| Compound | Symmetry | Case | measured | Theory | Remark | Result |
|---|---|---|---|---|---|---|
| (11-20)-oriented InGa2AlSb4 surface | R3m | thickness t = 6.6 Å | - | r2SCAN meta-GGA | - | ionization energy 4.90 eV |
| orthorhombic zinc germanium nitride | Pna21 | - | volume = 11.40 Å³/atom (diffraction) | MACE-MPA-0+D3(BJ) (machine-learned potential) | - | mean atomic volume 11.6 Å3/atom |
| (11-20)-oriented Au3AgIn surface | P3m1 | thickness t = 9.2 Å | - | DFT (PBEsol) | - | N(E) within ~0.2 eV of E_F 0.361 states/eV per atom |
| MoSSe | P63mc | - | - | PBE+D3(BJ) | - | mean atomic volume 18.4 Å3/atom |
| (110)-oriented zinc-blende cadmium selenide surface | F-43m | thickness t = 12.9 Å | - | DFT (PBEsol) | - | surface energy σ 0.34 J/m^2 |
| ordered Zr0.5Ti0.5Si | Pmn21 | - | - | DFT (PBE) | - | N(E) within ~0.2 eV of E_F 0.308 states/eV per atom; modulus of rigidity (Hill average) 94.24 GPa; VRH-averaged elastic modulus E 231.9 GPa |
| stannous fluoride (SnF2) | P41212 | (001) surface, thickness t = 10.6 Å | - | DFT-LDA | - | ionization energy 5.42 eV |
| Ga2AlAsSb2 | P3m1 | - | - | DFT-LDA | doubtful: it includes the strain energy of another functional's geometry | enthalpy of formation -0.16 eV/atom |
| (100)-oriented SrPtGe3 surface | I4mm | thickness t = 6.7 Å | - | DFT-LDA | doubtful: it includes the strain energy of another functional's geometry | surface energy σ 0.97 J/m^2 |
| ordered AlAs0.5Sb0.5 | Cm | germanium dopant on an aluminum site (Ge_Al) (site 5 of 6), with 4.17% germanium | - | DFT (PBE) | - | unit-cell parameter a 22.10 Å; cell parameter along the b axis 4.223 Å; cell length c 7.319 Å; average of the 4 shortest interatomic distances from the doping site 2.667 Å; per-atom volume change ΔV/V_0 0.377 % |
| InGaSeTe | R3m | freestanding sheet, 3-layer stack | - | PBE+D3(BJ) | doubtful | ionization energy 4.74 eV |
| ordered Sn0.5Ge0.5S2 | I41/a | - | - | rev-vdW-DF2 | doubtful | orientationally averaged effective hole mass (harmonic average) 1.525 m_e |
| LaYRe4Si2C2 | Amm2 | - | - | PW91 | doubtful: it includes the strain energy of another functional's geometry | enthalpy of formation -0.46 eV/atom |
| (110)-oriented zinc-blende gallium arsenide surface | F-43m | thickness t = 6.1 Å | electron affinity = 4.07 eV (single crystal, (110) face, photoelectric threshold minus gap) | HSE06@PBE | - | E_vac − E_CBM 4.48 eV |
| In3GaSe3S | P3m1 | neutral sulfur antisite on the selenium site (S_Se) (site 1 of 3), 32-atom host supercell | - | PBE+D3(BJ) | - | mean outward relaxation of the nearest neighbours around the defect -0.029 Å; maximum displacement of a host atom from its unrelaxed position 0.030 Å |
| (110)-oriented Li3Cd surface | Fm-3m | thickness t = 9.3 Å | - | DFT (PBEsol) | - | average nearest-neighbor distance 2.812 Å; slab thickness d between the centres of the outermost atoms 7.474 Å; smallest interatomic separation 2.782 Å |
| CsCaH3 | R-3m | neutral Cs vacancy, under -1% of biaxial strain in the (111) plane (on the ordered crystal's own axes), 45-atom cell | - | HSE06 hybrid DFT | doubtful | total magnetization of the cell 1 μ_B |
| (100)-oriented Sr2Pt2Cd surface | Immm | thickness t = 4.5 Å | - | DFT (PBEsol) | - | surface energy σ 0.77 J/m^2 |
| (11-20)-oriented PdTeSe surface | P3m1 | thickness t = 5.9 Å | - | PET-OMAD-S (machine-learned potential) | - | surface energy σ 0.69 J/m^2 |
| L10 CoNi | P4/mmm | (110) surface, 10.3 Å film | - | DFT-LDA | doubtful: it includes the strain energy of another functional's geometry | surface energy σ 3.06 J/m^2 |
| MgZnH3F | Cm | - | - | PET-MAD-S 1.6 (machine-learned potential) | - | B_0 65 GPa |
| Li2ZrTeO6 | R3 | niobium dopant on a tellurium site (Nb_Te), substitution level 1/4 | undoped Li2ZrTeO6 (R3): band gap = 4.06 eV | AM05 | - | computed maximum gap around the Fermi energy 2.856 eV; computed energy of the lowest unoccupied state relative to the highest occupied state 0.000 eV |
| (001)-oriented CoAl6 surface | C2/m | thickness t = 19.0 Å | - | optB88-vdW | - | work function φ 4.17 eV |
| (010)-oriented TaNbAsP surface | Pc | thickness t = 4.8 Å | - | r2SCAN meta-GGA | - | average nearest-neighbor distance 2.513 Å; slab thickness d between the centres of the outermost atoms 4.082 Å; smallest interatomic separation 2.438 Å |
| (110)-oriented α-copper indium diselenide surface | - | thickness t = 4.1 Å | bulk CuInSe2 (I-42d): band gap = 1.01 eV | DFT (PBEsol) | - | computed smallest direct gap 1.295 eV |
| TiTaNbC3 | Pm | neutral vacant carbon site (Vac_C) (site 3 of 6), 24-atom supercell, elemental reference states | - | DFT (PBEsol) | - | formation energy 0.60 eV |
| (110)-oriented SnPtSe4 surface | Imma | thickness t = 5.4 Å | - | DFT (PBE) | - | E_vac − E_CBM 5.14 eV |
| zirconium monosulfide (ZrS) | - | slab model of the (110) surface, ~8 Å thick, outermost S replaced by P | - | DFT (PBE) | - | average nearest-neighbor distance 2.509 Å; vertical distance between the top and bottom atoms 5.598 Å; substituent–host nearest-neighbor distance in the film 2.582 Å |
| half-Heusler ZrCoSb | F-43m | - | - | DFT (PBE) | doubtful | ⟨ε_∞⟩ 18.64; directionally averaged long-wavelength refractive index 4.317 |
| (100)-oriented Ag2SnTe3 surface | Imm2 | thickness t = 4.6 Å | - | DFT (PBEsol) | - | ionization energy 4.82 eV |
| MgSnI4Br2 | - | freestanding sheet | - | HSE06 hybrid DFT | - | ionization energy 7.32 eV |
| Tl2ZnI4 | P21 | - | a = 7.661, b = 7.971 Å (diffraction, on the paper's own axes) | DFT (PBE) | - | unit-cell parameter a 7.980 Å; cell parameter along the b axis 8.318 Å; cell length c 9.550 Å; ρ_calc 5.397 g cm⁻³; average nearest-neighbor distance 2.890 Å; lattice parameter β (conventional cell) 107.6 degrees |